Calculated properties

Crystal	Space group	Functional	Result	measured
Ag2S3	C2/c, No. 15	HSE06	computed smallest direct gap 2.44 eV; ρ 3.97 g/cm³; formation energy with respect to competing phases 90 meV per atom	-
SrCl2F8	I422, No. 97	HSE06	computed smallest direct gap 5.49 eV	-
pyrite-type MgTe2	-	HSE06	computed smallest direct gap 1.84 eV	-
Li2BeI4	I-42m, No. 121	HSE06	computed smallest direct gap 5.31 eV; computed Eg (with SOC) 4.95 eV	-
Ba7Hf(BO3)6	R-3, No. 148	HSE06	computed smallest direct gap 6.06 eV	-
Rb2S2	P-62m, No. 189	HSE06	computed smallest direct gap 2.78 eV	-
CNS2F5	P-1, No. 2	HSE06	computed smallest direct gap 4.52 eV	-
PbS	Cmcm	HSE06	computed smallest direct gap 1.68 eV	PbS (rocksalt, Fm-3m): smallest direct gap 0.41 eV (300 K, direct)
SrWN3	P1, No. 1	HSE06	computed smallest direct gap 2.22 eV	-
Li2B2O4(OH)4	P2_1/c, No. 14	HSE06	computed smallest direct gap 6.09 eV	-
ordered CaSe0.8S0.2	Immm, No. 71	HSE06	computed smallest direct gap 3.31 eV	-
NH4AlF4	P4_2/mbc, No. 135	HSE06	computed smallest direct gap 9.45 eV	-
LiCdVF6	P-31c, No. 163	HSE06	computed smallest direct gap 3.70 eV; ρ 4.26 g/cm³; formation energy with respect to competing phases -12 meV per atom	-
LiCaN	Pnma, No. 62	HSE06	computed smallest direct gap 2.43 eV	-
ZnTeO4	F-43m, No. 216	HSE06	computed smallest direct gap 3.92 eV	-
Ga3SiCN3	P3m1	HSE06	computed smallest direct gap 3.48 eV; computed Eg (with SOC) 3.47 eV	-
Cd3ZnSe4	P-43m	HSE06	computed smallest direct gap 1.70 eV	-
BiGeTe3	P-31m, No. 162	HSE06	computed smallest direct gap 0.76 eV	-
half-Heusler ScPdSb	-	HSE06	computed smallest direct gap 1.42 eV	-
AlGeTe	R-3m, No. 166	HSE06	computed smallest direct gap 1.31 eV; computed Eg (with SOC) 1.24 eV	-
Rb2CaCl4	I4/mmm, No. 139	HSE06	computed smallest direct gap 6.40 eV	-
Cs2AgNbTe4	Fddd, No. 70	r2SCAN+rVV10	computed smallest direct gap 1.64 eV; computed Eg (with SOC) 1.39 eV	-
pyrostilpnite (Ag3SbS3)	-	HSE06	computed smallest direct gap 2.55 eV; ρ 5.56 g/cm³; formation energy with respect to competing phases 5 meV per atom	density 5.94 g/cm³ (pyrostilpnite, specific gravity, small natural crystal aggregate)
KCuZrSe3	Cmcm, No. 63	HSE06	computed smallest direct gap 1.04 eV; ρ 4.85 g/cm³; formation energy with respect to competing phases -47 meV per atom	band gap 0.9 eV (powder, diffuse reflectance)
Ca2MnF6	P-3m1	HSE06	computed smallest direct gap 6.45 eV; ρ 3.55 g/cm³; formation energy with respect to competing phases 28 meV per atom	-
CsNbN2	Fd-3m, No. 227	HSE06	computed smallest direct gap 2.58 eV	-
AcAs	Fm-3m	HSE06	computed smallest direct gap 0.73 eV	-
Ca3AsP2	P-62m, No. 189	HSE06	computed smallest direct gap 1.73 eV	-
double perovskite Ba2CoReO6	-	r2SCANh	computed smallest direct gap 1.20 eV; ρ 7.79 g/cm³; formation energy with respect to competing phases -25 meV per atom	-
Al(IO3)3	P6_3, No. 173	HSE06	computed smallest direct gap 5.04 eV; computed Eg (with SOC) 4.85 eV	-
rock-salt BaO	Fm-3m, No. 225	HSE06	computed smallest direct gap 3.27 eV	smallest direct gap 3.98 eV (NaCl type, single crystal, 2 K, direct gap at X point)
Ba2CaSeO6	Fm-3m, No. 225	HSE06	computed smallest direct gap 4.26 eV	-